Computed values

When CuHfF₆ (R3̄) is calculated with HSE06, the maximum spin magnetic moment on a single atom is 0.892 μB.

We ran r2SCAN on Mn₇Os (I4/mmm) and found that its magnetic moment is 0.21 μB/atom.

When CdGeTeO₆ (P312) is calculated with PBEsol, the G_Hill is 56.04 GPa, the Young's modulus E in the Hill approximation is 147.2 GPa, the single-crystal elastic constant C11 is 286.2 GPa, the single-crystal elastic constant C12 is 136.3 GPa and the single-crystal elastic constant C13 is 72.15 GPa.

Experiment gives CdIn2O4 (Fd-3m) a volume of 13.75 Å³/atom (diffraction). When spinel CdIn₂O₄ is calculated with SevenNet-l3i5 (machine-learned potential), the V/N is 14.5 Å3/atom.

We ran rev-vdW-DF2 on TaWS₂Se₂ (Pm) and found that its near-Fermi-level density of states (DOS, window half-width ≈ 0.4 eV) is 0.361 states/eV per atom.

When Ta₄IrPt₃Al₄ (Amm2) (10 GPa) is calculated with r2SCAN, the a is 7.934 Å, the lattice parameter b is 5.138 Å, the lattice parameter c is 8.864 Å, the density ρ is 14.79 g/cm³, the mean distance to the closest neighbouring atom is 2.587 Å and the Pt-site bond distance averaged over the first neighbor shell is 2.681 Å.

We ran PBEsol on CsCrSe2 (R-3m) and found that its K0 is 48 GPa.

We ran PBEsol+D3 on Rb3SbO4 (Imm2) (on the lattice of Cs3SbO4) (remark: doubtful) and found that its directionally averaged hole effective mass (harmonic mean) is 4.149 mₑ.

We ran SCAN on SiPd₂ (I4/mmm) ([100]–[001] shear strain: +3.38%) (remark: doubtful) and found that its Fermi velocity averaged over the Fermi surface is 8.256 10⁵ m/s.

We ran PET-OMat-S (machine-learned potential) on LaCu₂Ga (R3̄m) and found that its min. optical phonon freq. at Γ (imag. as negative) is 85.27 cm-1.

When YbBiO4 (I41/amd) is calculated with mBJ (remark: doubtful), the directionally averaged hole effective mass (harmonic mean) is 2.053 mₑ.

We ran HSE06 on LuInOSe₂ (Aem2) (constrained to the LaInOSe₂ lattice) and found that its theoretical bandgap is 1.63 eV.

When TiAg₄Cu₅ (P3m1) is calculated with LDA, the near-Fermi-level density of states (DOS, window half-width ≈ 0.2 eV) is 0.410 states/eV per atom.

We ran GLLB-SC on cubic Hf₃N₄ (uniaxially strained by +2.4% along [111], zero transverse strain) and found that its directionally averaged hole effective mass (harmonic mean) is 0.605 mₑ.

When Zr4S6SeTe (P3m1) is calculated with LAK, the near-Fermi-level density of states (DOS, window half-width ≈ 0.4 eV) is 0.230 states/eV per atom.

We ran r2SCAN0+SOC on NaK₃ZrSe₂S₂ (Cmm2) and found that its optical absorption threshold at 10 per micron is 4.877 eV, its optical reflectance for 589 nm light is 5.666 %, its RI at 589 nm is 1.625, its imaginary refractive index (589 nm) is 0.000, its RI at 193 nm is 1.584 and its imaginary refractive index (193 nm) is 0.824.

When Ta₂RuCo₃ (R3̄m) is calculated with PET-OMat-S (machine-learned potential), the G_Hill is 107.9 GPa, the Young's modulus E in the Hill approximation is 281.3 GPa, the single-crystal elastic constant C11 is 389.3 GPa, the single-crystal elastic constant C12 is 156.1 GPa, the single-crystal elastic constant C13 is 168.5 GPa and the single-crystal elastic constant C33 is 384.4 GPa.

When Na2BePbP2 (P3m1) (-2% biaxial strain in the (0001) plane) is calculated with r2SCAN, the V/N is 21.1 Å3/atom.

When Sc₄AsTeSe₃ (P1) (chemically ordered, Cm) is calculated with r2SCAN, the near-Fermi-level density of states (DOS, window half-width ≈ 0.4 eV) is 0.352 states/eV per atom.

We ran PET-OMat-S (machine-learned potential) on Y₂SnC (P6₃/mmc) and found that its V/N is 22.6 Å3/atom.

When MgCdZnSe₂S (P2₁) is calculated with r2SCAN, the V/N is 24.6 Å3/atom.

We ran r2SCAN on Ir3CuAl3 (R3m) (-1.2% biaxial strain in the (10-10) plane) and found that its V/N is 13.9 Å3/atom.

When HfFeAl₅ (P4/mmm) (under biaxial strain of -3.6% in the (110) plane) is calculated with r2SCAN (remark: doubtful), the strain-induced change in total energy is 34.48 meV/atom.

We ran HSE06 on RhNiCu3Al5 (P4mm) (-2% biaxial strain in the (100) plane) and found that its V/N is 12.8 Å3/atom.